Computed values

PET-OMAD-S (machine-learned potential) gives Au2Se (space group Pn-3m) a shear modulus (Hill average) of 7.25 GPa, a Young's modulus (Hill average) of 21.03 GPa, an elastic constant C11 of 74.65 GPa, an elastic constant C12 of 67.79 GPa, an elastic constant C44 of 11.90 GPa and a Poisson's ratio (Hill average) of 0.450. MACE-MPA-0+D3(BJ) (machine-learned potential) predicts that trigonal As5Ga6Sb (space group P3m1) (on the lattice of Al6As5Sb) has a shear modulus (Hill average) of 33.14 GPa, a Young's modulus (Hill average) of 85.93 GPa, an elastic constant C11 of 120.4 GPa, an elastic constant C12 of 47.01 GPa, an elastic constant C13 of 41.19 GPa and an elastic constant C33 of 133.7 GPa. vdW-DF2 predicts that MgP2O6 (space group P-31m) (on the lattice of MgAs2O6) has a shear modulus (Hill average) of 56.78 GPa, a Young's modulus (Hill average) of 133.2 GPa, an elastic constant C11 of 199.5 GPa, an elastic constant C12 of 59.86 GPa and an elastic constant C13 of -3.02 GPa. MACE-MPA-0 (machine-learned potential) gives orthorhombic Ag-Au-In compound AgAuIn4 (space group Ama2) a shear modulus (Hill average) of 7.21 GPa, a Young's modulus (Hill average) of 20.45 GPa, a highest zone-centre vibration of the computed cell of 141.7 cm⁻¹, a Poisson's ratio (Hill average) of 0.419, a longitudinal speed of sound in a polycrystal of 2.426 km/s and a transverse speed of sound in a polycrystal of 0.907 km/s. MACE-MPA-0 (machine-learned potential) gives Pd6Au5Cd (space group P2/m) a shear modulus (Hill average) of 37.58 GPa, a Young's modulus (Hill average) of 103.2 GPa, a Poisson's ratio (Hill average) of 0.373, a longitudinal speed of sound in a polycrystal of 3.607 km/s, a transverse speed of sound in a polycrystal of 1.625 km/s and an elastic Debye temperature of 212.7 K. MACE-MPA-0 (machine-learned potential) predicts that Ba3ScBi2O9 (space group P-3m1) has a shear modulus (Hill average) of 71.39 GPa, a Young's modulus (Hill average) of 177.2 GPa, an elastic constant C11 of 204.5 GPa, an elastic constant C12 of 65.09 GPa, an elastic constant C13 of 71.11 GPa and an elastic constant C33 of 203.1 GPa. PET-OMat-S (machine-learned potential) gives monoclinic V-Mo compound VMo2 (space group P21/m) a shear modulus (Hill average) of 83.81 GPa, a Young's modulus (Hill average) of 224.1 GPa, an energy relative to the I4/mmm structure of 34.96 meV/atom, a Poisson's ratio (Hill average) of 0.337, a longitudinal speed of sound in a polycrystal of 6.162 km/s and a transverse speed of sound in a polycrystal of 3.056 km/s. PBEsol+D3 predicts that tetragonal CO2 (space group P42/mnm) has a shear modulus (Hill average) of 6.55 GPa, a Young's modulus (Hill average) of 16.72 GPa and a Poisson's ratio (Hill average) of 0.277. Measurements on CO2 (Pa-3) find a Poisson's ratio of 0.26 (80 K). Measurements on CO2 (solid, Pa-3) find a Young's modulus of 13.12 GPa (80 K). MACE-MPA-0 (machine-learned potential) gives orthorhombic Ir-Fe-Pd compound Ir3Fe3Pd (space group Cmcm) a shear modulus (Hill average) of 97.81 GPa, a Young's modulus (Hill average) of 252.5 GPa, a Poisson's ratio (Hill average) of 0.291, a longitudinal speed of sound in a polycrystal of 4.764 km/s, a transverse speed of sound in a polycrystal of 2.587 km/s and an elastic Debye temperature of 358.2 K. PET-OMat-S (machine-learned potential) predicts that Sc4CPb2 (space group I4/mmm) has a shear modulus (Hill average) of 42.39 GPa, a Young's modulus (Hill average) of 106.7 GPa, an elastic constant C11 of 166.9 GPa, an elastic constant C12 of 35.06 GPa, an elastic constant C13 of 26.09 GPa and an elastic constant C33 of 156.5 GPa. MACE-MPA-0 (machine-learned potential) gives Al3S2 (space group R-3m) a shear modulus (Hill average) of 30.81 GPa, a Young's modulus (Hill average) of 73.63 GPa, an elastic constant C11 of 97.72 GPa, an elastic constant C12 of 16.57 GPa, an elastic constant C13 of 13.30 GPa and an elastic constant C33 of 81.82 GPa. MACE-MPA-0 (machine-learned potential) predicts that orthorhombic CdCu2Se2SiTe2 (space group Fmm2) has a shear modulus (Hill average) of 18.72 GPa, a Young's modulus (Hill average) of 49.88 GPa, a Poisson's ratio (Hill average) of 0.332, a longitudinal speed of sound in a polycrystal of 3.704 km/s, a transverse speed of sound in a polycrystal of 1.857 km/s and an elastic Debye temperature of 209.3 K.